* GaIn3N4 (space group Cm): PET-OMat-S (machine-learned potential) average volume per atom 15.0 Å³ per atom
* xenotime-type scandium(III) phosphate, -0.5% isotropic strain within the (001) plane: PET-OMat-S (machine-learned potential) average volume per atom 10.7 Å³ per atom [experiment: unstrained ScPO4 (I41/amd): volume = 10.50 Å³/atom (diffraction)]
* ZrGeO4 (space group P-4m2): DFT-PBEsol average volume per atom 10.5 Å³ per atom [experiment: ZrGeO4 (I41/a): volume = 10.41 Å³/atom (diffraction)]
* Sr2TiMnO6 (space group P4/mmm), -0.8% biaxial strain in the (001) plane: SevenNet-l3i5 (machine-learned potential) (remark: not the ground state) average volume per atom 11.8 Å³ per atom